r²SCAN run on ordered Hf0.5Zr0.5Mo2O8 [C2, no. 5] (remark: doubtful) finished: hole mass (harmonic mean over directions) = 2.100 m_e
rev-vdW-DF2 run on ordered In0.25Ga0.75Te0.5Se0.5 [Cm, no. 8], 2D sheet, 2L finished: hole mass (harmonic mean over directions) = 0.223 m_e
r2SCAN+D3(BJ) run on ordered In0.25Ga0.75Se0.75S0.25 [Pm, no. 6], 2D sheet, 1-layer-thick film (remark: doubtful) finished: hole mass (harmonic mean over directions) = 6.146 m_e
r2SCAN+D3(BJ) run on 2H-WSe2 finished: hole mass (harmonic mean over directions) = 0.811 m_e; vs experimental value: WSe2 (monolayer, P63/mmc): hole mass 0.45 m_e (monolayer, temperature dependence of Shubnikov-de Haas oscillation amplitude)
r2SCAN+D3(BJ) run on In2Ga4Te3S3 [Cm, no. 8] finished: hole mass (harmonic mean over directions) = 0.686 m_e
r²SCAN run on InAl4PAs4 [Cm] finished: hole mass (harmonic mean over directions) = 0.294 m_e
r2SCAN+D3(BJ) run on GeGaSbSe [P3m1], sheet, 2 layers finished: hole mass (harmonic mean over directions) = 0.153 m_e
LDA run on InPbClI2 [Cmcm, no. 63], 2D sheet, 2L (remark: doubtful) finished: hole mass (harmonic mean over directions) = 0.614 m_e
PBEsol run on MgZnGeSi2O8 [Cm, no. 8] (remark: doubtful) finished: hole mass (harmonic mean over directions) = 2.116 m_e
r2SCAN+SOC run on CsTiTe2 [C2/c] (remark: doubtful) finished: hole mass (harmonic mean over directions) = 4.303 m_e
HSE06 run on ordered In0.5Ga0.5Se [P-1, no. 2] finished: hole mass (harmonic mean over directions) = 0.280 m_e
r²SCAN run on ordered Ga2Se1.5S0.5Te [Cm, no. 8] finished: hole mass (harmonic mean over directions) = 0.502 m_e, shear modulus (Hill average) = 19.58 GPa, Young's modulus (Hill average) = 47.43 GPa, energy of mixing from Ga2Se2Te and Ga2S2Te in the I41md structure = 0.668 meV/atom, Poisson's ratio (Hill average) = 0.211, longitudinal speed of sound in a polycrystal = 3.368 km/s